First-principles data

| crystal | space group | system | method | remark | theoretical bandgap [eV] | observed |
|---|---|---|---|---|---|---|
| tetragonal MgTi₂W | P4/mmm | - | PBEsol | - | 0.00 | - |
| tetragonal NbPt | P4/mmm | - | HSE06 | - | 0.00 | NbPt (phase not stated): band gap = 0 eV (a metal, no gap) |
| cubic AgYScAl | F-43m | - | WC | - | 0.00 | - |
| trigonal Al₆P₃AsSb₂ | P3m1 | uniaxial strain ∥ [0001]: -0.5% | LC-ωPBE | - | 5.24 | - |
| tetragonal Cs₂KZrOH₅ | I4mm | under uniaxial strain of +1% in the [100] direction, other dimensions fixed | HSE06 | - | 3.09 | - |
| monoclinic AgAu₂Al | Cm | at the lattice parameters of MgAu₂Al | HSE06 | - | 0.00 | - |
| monoclinic YScGe₂O₇ | C2 | biaxially strained by -2.4% in the (001) plane | r²SCAN | - | 4.93 | - |
| Ta₃AlC₂ MAX phase | - | uniaxial strain ∥ [1-100]: +1.5% | r2SCAN+SOC | - | 0.00 | - |
| orthorhombic MgIn₃ | Fmmm | - | HSE12 | - | 0.00 | - |
| trigonal GeSn₂ | P3m1 | uniaxial strain ∥ [0001]: +1.5% | HSE06 | - | 0.00 | - |
| cubic Na₃Sb | - | uniaxial strain ∥ [001]: +1% | HSE06 | - | 1.08 | unstrained Na3Sb (α, P63/mmc): band gap = 1.1 eV |
| TiMo2TaSi4 | Pmm2 | -1.5% uniaxial strain along [010] | HSE06 | - | 0.00 | - |
| tetragonal AgCuHgPbTe₄ | I-4 | at the lattice parameters of AgCuHgGeTe₄ | HSE06 | - | 0.00 | - |
| tetragonal HfZr₂SiO₈ | I-42m | - | CAM-B3LYP | - | 9.06 | - |
| cubic Ba₃AsBr₃ | Pm-3m | - | HSE06 | - | 1.60 | - |
| tetragonal W₈Hg | I4/mmm | - | SG4 | - | 0.00 | - |
| tetragonal Fe₂CoZn | P4mm | - | WC | - | 0.00 | - |
| monoclinic In₂GaAlN₄ | Pm | - | HSE06 | - | 1.66 | - |
| tetragonal Rb₂PdF₅ | P4/mmm | under 7.5 GPa pressure | PBEsol+DMFT | - | 0.52 | - |
| monoclinic Au₄AgIn | C2/m | uniaxial strain ∥ [001]: -1.6% | optB86b-vdW | - | 0.00 | - |
| trigonal VMoSSe₃ | P3m1 | at the lattice parameters of NbMoSSe₃ | HSE06+D3(BJ) | doubtful | 0.29 | - |
| monoclinic MgHgZnSSe₂ | Cc | - | GW (G0W0 from r2SCAN) | - | 2.03 | - |
| tetragonal CuPS₃ | P4₂/mnm | - | DD-RSH-CAM | - | 2.72 | band gap = 2.2 eV (298 K, UV-vis diffuse reflectance) |
| orthorhombic Fr₂BiP₂ | Fmmm | - | r²SCAN | - | 0.34 | - |
| rhombohedral Ni₅AuSn₆ | R-3 | biaxially strained by -0.75% in the (0001) plane | PBEsol | - | 0.00 | - |
| trigonal Sn₂Ge₅Si | P3m1 | - | HSEsol | - | 0.00 | - |
| tetragonal Cs₄RbCuO₂Te | P4/mmm | +2.25% shear deformation between [110] and [001] | r2SCAN+D3(BJ) | - | 0.96 | - |
| orthorhombic HgPb₃S₃Se | Pmmm | - | HSE06 | - | 0.00 | - |
| monoclinic Ca₃AlGa₂Si₂NbO₁₄ | C2 | uniaxial strain ∥ [100]: +1% | sX-LDA | - | 5.24 | - |
| trigonal MgCd₂Zn₃S₆ | P3m1 | - | LDA | - | 1.29 | - |
| tetragonal GaBN₂ | P-4m2 | - | DD-r2SCANH | - | 4.92 | - |
| diamond-cubic Ge | Fd-3m | - | PBEsol | - | 0.00 | - |